Calculated properties

When CuSbS2 (Pnma) is measured, the electron affinity is 3.43 eV (XPS). At the DFT-PBE level, the (010) surface of chalcostibite CuSbS2 (space group Pnma) (5.7 Å film) shows a CBM depth below vacuum of 4.13 eV. At the PET-OMat-S (machine-learned potential) level, the (111) surface of L12 Ni3Pt (space group Pm-3m) (6.3 Å film) shows a surface formation energy of 1.85 J/m^2. According to DFT-PBE, the (10-10) surface of CdZn2Se3 (space group P63mc) (3.5 Å film) has an ionisation energy of 5.45 eV. Measurements on bulk PbS (Fm-3m) find a band gap of 0.41 eV (powder, diffuse reflectance). According to DFT (LDA), a (110) slab of galena (PbS) (space group Fm-3m, no. 225) (slab thickness = 10.4 Å) has a calculated band-gap energy of 0.00 eV.